Calculated properties

rhombohedral BeSn(BO3)2 (No. 148) by DD-r²SCANH with spin-orbit coupling => calculated energy band gap 7.39 eV
triclinic cobalt fluoride Co2F7 (No. 1) by r²SCAN+U (remark: the magnetic order is undecided) => maximum on-site magnetic moment 2.93 μB, μ_0M_s 0.52 T, min(E_non-FM) − EFM 0.0 meV per magnetic atom
orthorhombic SrPtTl2 intermetallic (No. 63) by PBE => crystallographic density Dx 10.77 g/cm^3, energy relative to the most stable decomposition products 7 meV atom⁻¹, E_coh per atom 3.24 eV/atom, Fermi-level density of states 0.55 per eV per atom
Li5Ni2Fe2O10 (C2) by r²SCAN+U (remark: the magnetic order is undecided) => total magnetic moment per atom 0.47 μB per atom
spinel Fe2VO4 by r²SCAN => cell volume per atom 10.6 A^3/atom
rhombohedral BaAlBO4 (No. 146) by r²SCAN => total magnetic moment per atom 0.00 μB per atom
rhombohedral chromium titanium vanadium oxide CrTiV2O6 (No. 146) by r²SCAN+rVV10 => cell volume per atom 9.9 A^3/atom
monoclinic lanthanum copper oxide La3CuO6 (No. 10), spin polarisation off by r²SCAN => cell volume per atom 14.9 A^3/atom
monoclinic manganese molybdenum bromide Mn2MoBr7 (No. 13) by r²SCAN+U+rVV10 => maximum on-site magnetic moment 4.55 μB, μ_0M_s 0.00 T, min(E_non-FM) − EFM -33 meV per magnetic atom
orthorhombic lead manganese fluoride Pb2MnF6 (No. 42) by r²SCAN+U => E_form -2.67 eV/atom
cubic calcium cobalt oxide CaCoO2 (No. 227), double counting: following, kelvin: 600 by PBEsol+DMFT at 600 K => magnetic-ion character at the poorer band edge in DMFT, set to 0 if gapless or if a wide band determines the gap 81 %
K2PdBrF3 (Pma2) by derived from G0W0 from HSE06 => one-shot GW bandgap correction ΔEg on top of HSE06 2.06 eV
rhombohedral KSbF6 (No. 148) by r²SCAN => crystallographic density Dx 3.83 g/cm^3, energy relative to the most stable decomposition products -246 meV atom⁻¹, E_coh per atom 3.86 eV/atom; vs expt.: KSbF6 (cubic, Ia-3): density 3.457 g/cm³
cubic potassium thallium molybdenum fluoride KTl2MoF6 (No. 225) by HSE06 => calculated direct band gap 2.25 eV
orthorhombic cesium lithium gallium sulfide Cs2Li3GaS4 (No. 21) by PBE => crystallographic density Dx 3.30 g/cm^3, energy relative to the most stable decomposition products -39 meV atom⁻¹, E_coh per atom 3.37 eV/atom
monoclinic lithium chromium vanadium oxide Li3Cr2VO6 (No. 12) by r²SCAN+U => crystallographic density Dx 4.27 g/cm^3, energy relative to the most stable decomposition products 1 meV atom⁻¹
Heusler ScPd2Sn (No. 225) by PBE => cell volume per atom 17.9 A^3/atom; vs expt.: volume 17.19 Å³/atom (diffraction)
orthorhombic KAg(CO3)F (No. 46) by r²SCAN => E_form -1.53 eV/atom
orthorhombic cesium thallium fluoride Cs2TlF5 (No. 63) by HSE06 => calculated energy band gap 5.02 eV
orthorhombic BaPdSn2 intermetallic (No. 63) by r²SCAN => calculated energy band gap 0.00 eV
Mn5Fe2S8 (Amm2) by r²SCAN => crystallographic density Dx 3.34 g/cm^3, energy relative to the most stable decomposition products 24 meV atom⁻¹, E_coh per atom 4.18 eV/atom
orthorhombic Cs2NiSbAs (No. 38) by r²SCAN => total magnetic moment per atom 0.00 μB per atom
trigonal Fe3Ir2 intermetallic (No. 164) by r²SCAN => maximum on-site magnetic moment 3.05 μB, μ_0M_s 0.51 T, abs(P(EF)) 36 %, min(E_non-FM) − EFM -73 meV per magnetic atom
MgCdSiS4 (I-4) by r²SCAN => total magnetic moment per atom 0.00 μB per atom
tetragonal manganese palladium fluoride MnPdF4 (No. 109) by r²SCAN+U => E_form -2.19 eV/atom
cubic cesium strontium mercury fluoride Cs2SrHgF6 (No. 225) by r²SCAN => total magnetic moment per atom 0.00 μB per atom
Na3Ni4F18 (R3) by r²SCAN+U => crystallographic density Dx 3.44 g/cm^3, energy relative to the most stable decomposition products 34 meV atom⁻¹
Mn4SeS3 (P-43m) by r²SCAN => crystallographic density Dx 3.71 g/cm^3, energy relative to the most stable decomposition products 4 meV atom⁻¹, E_coh per atom 4.11 eV/atom
orthorhombic Mg3PN (No. 74) by HSE06 => calculated direct band gap 2.44 eV
hexagonal ZrAuGa intermetallic (No. 187) by PBE => total magnetic moment per atom 0.00 μB per atom
tetragonal lead fluoride PbF4 (No. 121) by r²SCAN => crystallographic density Dx 7.84 g/cm^3, E_coh per atom 3.26 eV/atom; vs expt.: PbF4 (I4/mmm): density 6.7 g/cm³, cohesive energy 3.02 eV per atom (heats of formation)
NaTlS2 (Pna21) by HSE06 => calculated energy band gap 2.07 eV